Computed values

DFT-r2SCAN predicts that PtCuSi in F4̄3m, #216 has a mass per unit volume of 10.17 g cm⁻³ and a density of states at the Fermi level of 0.417 per eV per atom. DFT-r2SCAN gives KCO₃ in P1̄, #2 a net magnetic moment μ of 0.00 μB/atom. DFT-HSE06 gives Ba4Ti3SnO12 in R3m a computed E_g^SOC of 4.33 eV. r²SCAN+rVV10 gives Na₂SnI₄ in Cmcm, #63 a computed bandgap energy of 1.67 eV. DFT-r2SCAN predicts that SrCu₂O₃ in Pmmm, #47 has a cell volume per atom of 13.1 Å³/atom. r²SCAN+rVV10 predicts that CuAlGe₂As₄ in I4̄, #82 (remark: without LO-TO splitting) has a highest-frequency Γ mode without LO–TO splitting of 366 cm^-1. DFT-PBEsol gives SnSbTe in P3̄m1, #164 a net magnetic moment μ of 0.00 μB/atom. DFT-PBEsol predicts that MgIrH₃ in Cmcm, #63 has a mass per unit volume of 8.53 g cm⁻³ and a density of states at the Fermi level of 0.17 per eV per atom. time-dependent LDA predicts that NpIr₂Si₂ in P4/nmm, #129 has an energy of the dominant peak in the electron energy-loss spectrum from time-dependent DFT of 20.8 eV. DFT-r2SCAN predicts that Hf5Tc2Ni3Sb5 in C2 has a formation energy of -0.59 eV/atom. r²SCAN+rVV10 gives Pb2AuI7 in P-1 a mass per unit volume of 6.48 g cm⁻³, an energy relative to competing phases of -4 meV/atom and a crystal binding energy relative to isolated atoms of 2.48 eV/atom. DFT-r2SCAN predicts that LaNi4Be in P-6m2 has a formation energy of -0.26 eV/atom. DFT-r2SCAN gives Zr₂CoAs₂ in P6₃/mmc, #194 a mass per unit volume of 7.45 g cm⁻³, an energy relative to competing phases of 46 meV/atom, a crystal binding energy relative to isolated atoms of 5.39 eV/atom and a density of states at the Fermi level of 0.24 per eV per atom. DFT-r2SCAN gives NaPaKr₂Cl₆ in Fm3̄m, #225 a net magnetic moment μ of 0.00 μB/atom. r²SCAN+rVV10 predicts that RhSCl in Pmmn, #59 has a mass per unit volume of 4.80 g cm⁻³, a crystal binding energy relative to isolated atoms of 4.16 eV/atom and a density of states at the Fermi level of 0.018 per eV per atom. DFT-PBEsol gives LuYAg₂ in Fm3̄m, #225 a logarithmic average phonon frequency ω_log of 8.8 meV and a λ⟨ω²⟩ of 38 meV². DFT-PBEsol predicts that PtHg in P4/mmm, #123 has a λ⟨ω²⟩ of 15 meV² and a logarithmic average phonon frequency ω_log of 8.5 meV. DFT-HSE06 gives YBi₂O₄I in P4/mmm, #123 a computed E_g^dir of 2.76 eV. DFT-r2SCAN predicts that RbNbB₂O₆ in Cm, #8 has a mass per unit volume of 3.43 g cm⁻³ and a crystal binding energy relative to isolated atoms of 6.33 eV/atom. r²SCAN+rVV10 gives LuCuCd₂Se₄ in Pnma, #62 a formation energy of -0.95 eV/atom. r²SCAN+rVV10, from the Fermi surface predicts that Li5Pt2 in Ibam has a mean plasma energy ħω_p of 4.63 eV. DFT-r2SCAN gives CaAl2Si2-type BaMg₂As₂ a cell volume per atom of 27.0 Å³/atom. vdW-DF3-opt2 predicts that ilmenite-type CdTiO₃ has a formation energy of -2.47 eV/atom. In the lab, it shows a formation enthalpy of -1231 kJ/mol, or -2.551 eV/atom (298 K, Barin's thermochemical tables). r²SCAN+rVV10 predicts that NaCaTaSe₂S₂ in Pnma, #62 has a mass per unit volume of 3.99 g cm⁻³, an energy relative to competing phases of 64 meV/atom and a crystal binding energy relative to isolated atoms of 4.76 eV/atom. r²SCAN+rVV10 predicts that Pt₃Pb₂Te₂ in P3̄m1, #164 has a mass per unit volume of 12.82 g cm⁻³, an energy relative to competing phases of 55 meV/atom, a crystal binding energy relative to isolated atoms of 4.54 eV/atom and a density of states at the Fermi level of 0.43 per eV per atom. r²SCAN+rVV10, averaged at 300 K predicts that InNbO3 in R-3 has a mean hole effective mass m_h* of 0.60 m₀. DFT-HSE06 gives α-SnO in P4/nmm a computed bandgap energy of 0.74 eV. Experiment gives it a band gap of 0.7 eV. r²SCAN+rVV10 predicts that CrB-type NbB has a net transport spin polarization along the majority-spin direction of 0.0 %, an RMS Fermi velocity v_F,rms of 6.87 10⁵ m/s, a lowest Drude plasma frequency in any crystal direction of 4.22 eV, a product of bulk resistivity and electron mean free path of 14.3 10⁻¹⁶ Ω m², a best-axis ρλ product of 12.6 10⁻¹⁶ Ω m² and a resistivity × electron MFP, worst axis of 19.0 10⁻¹⁶ Ω m². r²SCAN+rVV10 gives LuY₂IrI₃ in P2₁/m, #11 a net transport spin polarization along the majority-spin direction of 0.0 %, an RMS Fermi velocity v_F,rms of 3.03 10⁵ m/s, a lowest Drude plasma frequency in any crystal direction of 0.37 eV, a product of bulk resistivity and electron mean free path of 60.6 10⁻¹⁶ Ω m², a best-axis ρλ product of 30.4 10⁻¹⁶ Ω m² and a resistivity × electron MFP, worst axis of 650.3 10⁻¹⁶ Ω m². r²SCAN+rVV10 with independent particles and G0W0's gap, where absorption reaches 1 per μm gives InGeTe₃ in P3̄1m, #162 (remark: by direct transitions alone, 0.49 eV above the indirect gap) an E(α = 1 μm⁻¹) of 1.64 eV. r²SCAN, for the best-conducting or the mean polarisation gives Mg₆AuGa₂ in P6̄, #174 a lowest plasmon energy (best-conducting or mean polarization) of 12.06 eV. DFT-r2SCAN predicts that NaMgMnGe₂ in P4/nmm, #129 has a net magnetic moment μ of 0.00 μB/atom.